Crystal & Symmetry & System & Functional & Remark & Result & experiment \\
\hline
manganese diboride & P6/mmm & 10 GPa & LDA & - & magnetic moment per atom 0.00 μ_B/atom & MnB2 (AlB2 type, P6/mmm) at ambient pressure: saturation moment per atom 0.0833 μB (bulk magnetic measurements) \\
Mg2AsBr & R3m & - & PBE+D3(BJ) & - & formation energy -0.75 eV/atom & - \\
ordered Ta$_{0.25}$Nb$_{0.75}$Co$_{2}$ & R3m & uniaxial strain ε = +0.8% along [0001] & SevenNet-l3i5 (machine-learned potential) & - & V/N 12.8 Å³ per atom & - \\
In8P3As5 & Pm & -2% biaxial strain in the (001) plane & PET-OMat-S+D3(BJ) (machine-learned potential) & - & V/N 26.7 Å³ per atom & - \\
InGaN2 & Pmn21 & +2% biaxial strain in the (001) plane & PBE & - & d$_{max}$ from Ga to its first coordination shell 2.051 angstrom; strain perpendicular to the (001) plane -1.255 % & - \\
ZrSi$_{3}$O$_{8}$ & P$\bar{4}$m2 & biaxially strained by +1.5% in the (001) plane & PBEsol & - & strain perpendicular to the (001) plane -2.094 % & - \\
calcium palladium oxide Ca$_{2}$PdO$_{3}$ & Immm & - & MACE-MPA-0 (machine-learned potential) & - & formation energy -2.23 eV/atom & - \\
yttrium scandium indium nitride YSc$_{2}$InN$_{4}$ & I$\bar{4}$m2 & - & r2SCAN+D3(BJ) & doubtful & static dielectric constant ε$_{0}$ 59.6 & - \\
NbTaS4 & P2/m & at 1 GPa & PBE+D3(BJ) & - & a-axis lattice constant 5.683 angstrom; b 3.311 angstrom; lattice parameter c 5.736 angstrom; mass density 6.187 g/cm^3; ⟨d$_{NN}$⟩ 2.459 angstrom; average nearest-neighbor distance at the 6-coordinate Ta site 2.458 angstrom & - \\
ordered Na$_{0.5}$Li$_{0.5}$SbSe$_{2}$ & Pmm2 & uniaxial strain ε = -1% along [001] & r²SCAN & - & V/N 24.6 Å³ per atom & - \\
YHF & F$\bar{4}$3m & using the ScHF cell parameters & rSCAN & - & N(E) within ~0.2 eV of E$_{F}$ 0.329 states/eV per atom; average Fermi velocity 5.149 10⁵ m/s & - \\
In3GaSe4 & P3m1 & - & r2SCAN+D4 & - & calculated E$_{g}$^dir 0.745 eV & - \\
zircon-type scandium phosphate & I4$_{1}$/amd & - & PBE & without LO-TO splitting & ω$_{max}$(Γ) 1029 cm^-1 & - \\
HfTiW4 & F-43m & - & PBE & - & V/N 17.9 Å³ per atom & - \\
tetragonal lead titanate & - & - & PBEsol & - & a-axis lattice constant 3.875 angstrom; lattice parameter c 4.206 angstrom; mass density 7.968 g/cm^3; ⟨d$_{NN}$⟩ 1.996 angstrom; minimum first-shell distance around Pb 2.496 angstrom; d$_{max}$ from Pb to its first coordination shell 2.786 angstrom & a = 3.904, c = 4.152 Å (tetragonal perovskite, 300 K), density 7.9 g/cm³ (single crystal) \\
ScInN2 & Pmm2 & +1.5% biaxial strain in the (001) plane & PBEsol & - & E(ε) − E(0) 6.414 meV/atom; average in-plane stress (tensile positive) 5.870 GPa & - \\